DFT results

In the lab, unstrained CuGaS2 (chalcopyrite, I-42d) shows a = 5.351, c = 10.478 Å (single crystal, 293 K, single-crystal X-ray diffraction) and a density of 4.29 g/cm³. hybrid DFT (HSE06) gives chalcopyrite CuGaS2 in I-42d (-2% uniaxial strain along [110]) a lattice constant a of 5.305 Å, a lattice constant c of 10.63 Å, a density of 4.381 g/cm³, a mean distance to the nearest neighbour of 2.289 Å, a shortest distance from S to its first shell of neighbours of 2.282 Å and a longest distance from S to its first shell of neighbours of 2.316 Å.

hybrid DFT (HSE06) gives C10H16N2O8Pd in P1 (at 1.5 GPa) a calculated band gap of 4.35 eV.

hybrid DFT (HSE06) predicts that WAu3 in Pmmn, no. 59 (uniaxially strained by -0.75% along [010]) has a volume of 16.7 Å³/atom.

DFT (r2SCAN) predicts that Al3Se4 in R-3m, no. 166 (using the In3Se4 cell parameters) has a density of states within about 0.2 eV of the Fermi level of 0.180 states/eV per atom.

DFT (r2SCAN) predicts that SrTiN2O8 in C2/c, no. 15 (-2.4% isotropic strain within the (100) plane) has a hole mass (harmonic mean over directions) of 1.554 m_e, an energy relative to the unstrained cell of 8.360 meV/atom and a mean in-plane stress, positive in tension of -4.505 GPa.

DFT-PBEsol predicts that Pb6SiO8 in F-43m, no. 216 has a hole mass (harmonic mean over directions) of 2.077 m_e.

DFT (r2SCAN) gives FeMnNi3 in Cmcm, no. 63 (under 5 GPa pressure) a longest distance from Mn to its first shell of neighbours of 2.673 Å and a change in volume of -2.630 %.

AM05 gives PdMnO2 in R-3m, no. 166 a magnetic moment of 0.77 μB/atom.